First-principles data

Bi2Se3 (bismuth selenide) (C2/c) | MACE-MPA-0+D3(BJ) (machine-learned potential) | atomic volume 27.8 Å^3/atom [observed: Bi2Se3 (R-3m): volume 28.38 Å³/atom (diffraction)]
MnZnCr4O8 (I-4m2) | PBE+U | maximum site-projected spin moment 4.560 μB
hcp Au | DFT-PBE (remark: without LO-TO splitting) | highest-frequency Γ mode without LO–TO splitting 135 cm⁻¹
Zr2GeO6 (Immm) | DFT-PBE | atomic volume 10.8 Å^3/atom
L21 MnCo2Sb | DFT-PBEsol | average Fermi velocity 3.556 10⁵ m/s | maximum site-projected spin moment 3.312 μB
HfTi2O6 (hafnium titanium oxide) (C222), in the GeTi2O6 lattice | DFT-PBE | calculated band-gap energy 4.09 eV
FeB-type TiSi (Pnma), +1.5% uniaxial strain along [010] | DFT (r2SCAN) (remark: without LO-TO splitting) | highest-frequency Γ mode without LO–TO splitting 453 cm⁻¹
ZrHf3O8 (zirconium hafnium oxide) (P2/m) | DFT-PBE | average distance from the Hf site to its 6 nearest neighbors 2.106 Å